Relaxed structures from a DFT study of cubic SrTiO3 (Pm-3m) with Mo on 12.5% of the Ti sites (2.1×10²¹ cm⁻³); periodic array of neutral dopants, at the undoped r2SCAN lattice

They can include metastable forms, forms that only their symmetry keeps from distorting, and reference structures, such as a clean host or a free molecule. Many lattices were held, and may come from another functional.

A doped cell (MoSr8Ti7O24, net moment 2 μB), relaxed in r2SCAN on the undoped crystal's lattice:
{"group": "P4/mmm", "cell": {"a": 7.813, "c": 7.813}, "sites": [["Mo", "1a", 0, 0, 0], ["O", "2g", 0, 0, 0.2544], ["O", "2h", 0.5, 0.5, 0.2503], ["O", "4i", 0, 0.5, 0.2503], ["O", "4l", 0, 0.251, 0], ["O", "4m", 0, 0.2513, 0.5], ["O", "4n", 0.25, 0.5, 0], ["O", "4o", 0.2507, 0.5, 0.5], ["Sr", "8r", 0.2515, 0.2515, 0.2532], ["Ti", "1b", 0, 0, 0.5], ["Ti", "1c", 0.5, 0.5, 0], ["Ti", "1d", 0.5, 0.5, 0.5], ["Ti", "2e", 0, 0.5, 0.5], ["Ti", "2f", 0, 0.5, 0]]}
